PBE+D3(BJ) predicts that InCuO$_2$ (space group P4mm, tetragonal) has a volume of 12 Å³/atom. In experiments on InCuO2 (R-3m), the volume is 13.60 Å³/atom (diffraction).
DFT (PBEsol) predicts that wurtzite InN (space group P6$_3$mc, hexagonal) has a volume of 15 Å³/atom. Measurements on it find a volume of 15.39 Å³/atom (diffraction).
PET-OMAD-S+D3(BJ) (machine-learned potential) gives LiGaS2 (space group P-3m1) (+3% biaxial strain in the (0001) plane) a volume of 16 Å³/atom. In experiments on unstrained LiGaS2 (Pna21), the volume is 19.90 Å³/atom (diffraction).
SevenNet-0+D3(BJ) (machine-learned potential) gives Hf$_2$Li$_6$O$_7$ (space group C2/c, monoclinic) (+1.2% uniaxial deformation along [100]) a volume of 10 Å³/atom.
DFT (PBE) predicts that Cd5S4Se (space group Immm) has a volume of 21 Å³/atom.
CHGNet 0.3.0 (machine-learned potential) gives HfCdAs$_2$O$_8$ (space group I-4m2, tetragonal) a volume of 13 Å³/atom.
DFT (PBEsol) gives SrNi2BiP (space group I4mm) a volume of 20 Å³/atom.
DFT (PBEsol) gives Ag$_2$KAsO$_4$ (space group I-42m, tetragonal) a volume of 15 Å³/atom. Experimentally, Ag2KAsO4 (I-42m) has a volume of 15.42 Å³/atom (293 K, diffraction).
DFT (PBEsol) predicts that W3Mo (space group P2/m) (-0.75% uniaxial strain along [100]) has a volume of 16 Å³/atom.
MACE-MPA-0 (machine-learned potential) gives Rh5PtB6 (space group R32) (-0.5% biaxial strain in the (0001) plane) a volume of 10 Å³/atom.
DFT-LDA gives Ta$_2$HfC$_3$ (space group Cmcm, orthorhombic) a volume of 11 Å³/atom.
RPBE gives HgSiCS (space group P3m1, trigonal) a volume of 17 Å³/atom.